{"compound": "zircon ScVO₄", "system": "Nb_{V} center, 1 of 6 replaced", "method": "HSE", "calculated widest gap near the Fermi level [eV]": 4.279, "calculated gap between filled and empty levels [eV]": 4.279, "measured": "undoped ScVO4 (I41/amd): optical gap = 3.49 eV (77 K, lowest band of the luminescence excitation spectrum)"}